First-principles data

Compound & Symmetry & Theory & Remark & Enthalpy of formation [eV per atom] & experiment \\
\hline
RuNbC & P3m1, trigonal & RPA@r2SCAN & - & -0.06 & - \\
PtFe7 & Im-3m, cubic & SevenNet-0 (machine-learned potential) & - & -0.09 & - \\
β-Nb2N & P-31m, trigonal & LDA & doubtful: it includes the strain energy of another functional's geometry & -1.36 & formation enthalpy = -255.6 kJ/mol (298.15 K, combustion bomb calorimetry) \\
CsAsTe2 & R3m, rhombohedral & PET-MAD-S 1.6+D3(BJ) (machine-learned potential) & - & -0.50 & - \\
Al2CuCo3 & P4mm, tetragonal & MACE-MPA-0 (machine-learned potential) & - & -0.24 & - \\
Au2Sc2C & R-3m, rhombohedral & PBEsol & - & -0.52 & - \\
HgSiF6 & R-3, rhombohedral & AM05 & - & -2.68 & - \\
TiSiO4 & I-4m2, tetragonal & LDA & - & -3.15 & - \\